Calculated properties

In the lab, undoped CaF2 (Fm-3m) shows a band gap of 12.1 eV (bulk). When a titanium-on-calcium substitution (TiCa) in cotunnite-type calcium fluoride (1 in 8) is calculated with LDA+U, the theoretical widest DOS gap near the Fermi level EF is 4.793 eV and the theoretical highest occupied to lowest unoccupied eigenvalue gap is 2.694 eV. In experiments on undoped GaS (β), the band gap is 2.5 eV (indirect). We ran DD-RSH-CAM on a neutral sulfur vacancy (VS) in gallium(II) sulfide in Pnnm (64-atom cell) and found that its theoretical widest DOS gap near the Fermi level EF is 2.346 eV and its theoretical highest occupied to lowest unoccupied eigenvalue gap is 2.346 eV. We ran HSE06 on a freestanding sheet of platinum ditelluride and found that its theoretical widest DOS gap near the Fermi level EF is 1.144 eV and its theoretical highest occupied to lowest unoccupied eigenvalue gap is 1.144 eV. When a neutral Sb-on-As antisite (site 3 of 4) in Ga2AlAs2Sb in Pm (24-atom cell) is calculated with AM05, the theoretical widest DOS gap near the Fermi level EF is 0.391 eV and the theoretical highest occupied to lowest unoccupied eigenvalue gap is 0.391 eV. When an aluminum-on-tin substitution (AlSn) in In2SnTeO8 in Cmmm (1 in 4) is calculated with HSE06, the theoretical widest DOS gap near the Fermi level EF is 1.794 eV, the theoretical highest occupied to lowest unoccupied eigenvalue gap is 0.506 eV, the net magnetic moment of the simulation cell (spin only) is 1 μ_B and the largest local magnetic moment (spin contribution) is 0.296 μ_B. We ran DD-r²SCANH on calcium hexafluorosilicate in R-3 and found that its theoretical widest DOS gap near the Fermi level EF is 14.53 eV and its theoretical highest occupied to lowest unoccupied eigenvalue gap is 14.53 eV. When a neutral Hf vacancy in a sheet of HfZrS4 (24-atom cell) is calculated with HSE06, the theoretical widest DOS gap near the Fermi level EF is 2.057 eV and the theoretical highest occupied to lowest unoccupied eigenvalue gap is 2.057 eV. Experimentally, LaVO4 (P21/c) has an optical gap of 3.4 eV (roughly, from a Tauc plot that assumes an indirect gap, at room temperature, by diffuse reflectance, on a polycrystal). When Pt substituting for V in tetragonal LaVO4 in I41/amd (25% Pt) is calculated with TM (remark: doubtful), the theoretical widest DOS gap near the Fermi level EF is 0.710 eV. When undoped Cs2Hg3Se4 (Ibam) is measured, the band gap is 2.6 eV. When a neutral Cs interstitial in Cs2Hg3Se4 in C2/m (36-atom cell) is calculated with HSE06, the theoretical widest DOS gap near the Fermi level EF is 1.110 eV, the theoretical highest occupied to lowest unoccupied eigenvalue gap is 0.248 eV, the net magnetic moment of the simulation cell (spin only) is 1 μ_B and the largest local magnetic moment (spin contribution) is 0.206 μ_B. We ran r²SCAN0 on VIn7Se8 in Cm (far pair) and found that its theoretical widest DOS gap near the Fermi level EF is 1.933 eV, its theoretical highest occupied to lowest unoccupied eigenvalue gap is 1.933 eV, its net magnetic moment of the simulation cell (spin only) is 4 μ_B and its largest local magnetic moment (spin contribution) is 2.038 μ_B. When a neutral Cd vacancy in CuCdAlS3 in Cm (36-atom cell) is calculated with HSE06, the theoretical widest DOS gap near the Fermi level EF is 2.046 eV and the theoretical highest occupied to lowest unoccupied eigenvalue gap is 0.000 eV. We ran r2SCAN on ordered Cd0.5Zn0.5O in P2 and found that its theoretical widest DOS gap near the Fermi level EF is 0.344 eV and its theoretical highest occupied to lowest unoccupied eigenvalue gap is 0.344 eV. When Ti3Si5C8 in Pm is calculated with PBEsol, the theoretical widest DOS gap near the Fermi level EF is 1.162 eV and the theoretical highest occupied to lowest unoccupied eigenvalue gap is 1.162 eV. We ran M08-HX on P substituting for Se in Al2TeSe4 in I4/m (1 in 16) (remark: doubtful) and found that its theoretical widest DOS gap near the Fermi level EF is 2.674 eV. We ran DD-PBE0 on a neutral cadmium vacancy (VCd) in CdHgZn2S4 in I-4 (32-atom cell) (remark: doubtful: the moment doesn't fit the electron count, so bands are partly filled on this k-mesh) and found that its theoretical widest DOS gap near the Fermi level EF is 1.529 eV, its theoretical highest occupied to lowest unoccupied eigenvalue gap is 0.000 eV, its net magnetic moment of the simulation cell (spin only) is 0.754 μ_B and its largest local magnetic moment (spin contribution) is 0.135 μ_B. When Ga2AlN3 (alloy, P63mc) is measured, the band gap is 4.09 eV (film, photoluminescence peak). We ran DD-RSH-CAM on In substituting for Ga (site 1 of 2) in Ga2AlN3 in P31m (1 in 12) and found that its theoretical widest DOS gap near the Fermi level EF is 4.274 eV and its theoretical highest occupied to lowest unoccupied eigenvalue gap is 4.274 eV. We ran HSE06 on a tellurium-on-bromine substitution (TeBr) in a sheet of scandium bromide (1 in 24) (remark: doubtful) and found that its theoretical widest DOS gap near the Fermi level EF is 1.841 eV. We ran r²SCAN+rVV10 on a tellurium-on-selenium substitution (TeSe) (site 1 of 4) in ordered Sn0.75Ge0.25Se in Pm (1 in 16) and found that its theoretical widest DOS gap near the Fermi level EF is 0.819 eV and its theoretical highest occupied to lowest unoccupied eigenvalue gap is 0.819 eV. When Te substituting for S (3-fold site) in NaH2S2O4 in C2 (1 in 8) is calculated with HSE06, the theoretical widest DOS gap near the Fermi level EF is 3.655 eV and the theoretical highest occupied to lowest unoccupied eigenvalue gap is 3.655 eV. We ran HSE06 on a tellurium-on-sulfur substitution (TeS) (next to 1 Cd and 3 Mg) in Mg3Cd4S4Se3 in P1 (1 in 8) and found that its theoretical widest DOS gap near the Fermi level EF is 2.443 eV and its theoretical highest occupied to lowest unoccupied eigenvalue gap is 2.443 eV. As measured, undoped AgGaS2 (chalcopyrite, I-42d) has a band gap of 2.68 eV. We ran HSE06 on a tellurium-on-gallium substitution (TeGa) in tetragonal silver gallium sulfide (1 in 8) (remark: doubtful: a hybrid seldom loses a moment, so this one has probably kept a false state from its start) and found that its theoretical widest DOS gap near the Fermi level EF is 1.273 eV, its theoretical highest occupied to lowest unoccupied eigenvalue gap is 0.000 eV, its net magnetic moment of the simulation cell (spin only) is 0.000 μ_B and its largest local magnetic moment (spin contribution) is 0.000 μ_B. We ran HSE06 on Fe substituting for Co in FrCoF3 in P63/mmc (1 in 6) (remark: doubtful) and found that its theoretical widest DOS gap near the Fermi level EF is 2.206 eV. When a zinc-on-gallium substitution (ZnGa) (site 1 of 5) in Ga5AlP3As3 in P3m1 (1 in 15) is calculated with HLE16, the theoretical widest DOS gap near the Fermi level EF is 1.232 eV and the theoretical highest occupied to lowest unoccupied eigenvalue gap is 0.000 eV. When neutral antisite cadmium on the zinc sublattice (CdZn) (site 1 of 2) in MgCdZn2Te4 in R3m (32-atom cell) is calculated with PBEsol, the theoretical widest DOS gap near the Fermi level EF is 0.941 eV and the theoretical highest occupied to lowest unoccupied eigenvalue gap is 0.941 eV. When neutral antisite zinc on the magnesium sublattice (ZnMg) in MgZnSnO4 in Imma (28-atom cell) is calculated with LDA, the theoretical widest DOS gap near the Fermi level EF is 1.353 eV and the theoretical highest occupied to lowest unoccupied eigenvalue gap is 1.353 eV. Experiment gives LiNbO3 (R3c) a band gap of 4.2 eV (trigonal, single crystal). When ferroelectric LiNbO3 in R3c is calculated with HSE06, the theoretical widest DOS gap near the Fermi level EF is 5.130 eV and the theoretical highest occupied to lowest unoccupied eigenvalue gap is 5.130 eV. We ran r²SCAN+rVV10 on Ru substituting for Cu in spinel GeCu2O4 in I41/amd (1 in 8) (remark: doubtful: the moment doesn't fit the electron count, so bands are partly filled on this k-mesh) and found that its theoretical widest DOS gap near the Fermi level EF is 0.414 eV and its theoretical highest occupied to lowest unoccupied eigenvalue gap is 0.000 eV. When a bromine-on-polonium substitution (BrPo) in Sr2MgPoO6 in C2/m (1 in 4) is calculated with vdW-DF2, the theoretical widest DOS gap near the Fermi level EF is 1.866 eV and the theoretical highest occupied to lowest unoccupied eigenvalue gap is 0.000 eV. When Hg2PCl2 in C2/m is calculated with HSEsol, the theoretical widest DOS gap near the Fermi level EF is 2.554 eV and the theoretical highest occupied to lowest unoccupied eigenvalue gap is 2.554 eV. When a zirconium-on-scandium substitution (ZrSc) in scandium dioxide in C2/m (1 in 8) is calculated with DD-r²SCANH, the theoretical widest DOS gap near the Fermi level EF is 2.184 eV, the theoretical highest occupied to lowest unoccupied eigenvalue gap is 0.000 eV, the net magnetic moment of the simulation cell (spin only) is 1 μ_B and the largest local magnetic moment (spin contribution) is 0.260 μ_B. When a boron-on-gallium substitution (BGa) (site 2 of 4) in Ga4Al2AsSb5 in P1 (1 in 12) is calculated with M08-HX, the theoretical widest DOS gap near the Fermi level EF is 2.510 eV and the theoretical highest occupied to lowest unoccupied eigenvalue gap is 2.510 eV. We ran r²SCAN+rVV10 on Bi substituting for Se in WSeTe in Pmmn (1 in 8) and found that its theoretical widest DOS gap near the Fermi level EF is 0.477 eV and its theoretical highest occupied to lowest unoccupied eigenvalue gap is 0.000 eV.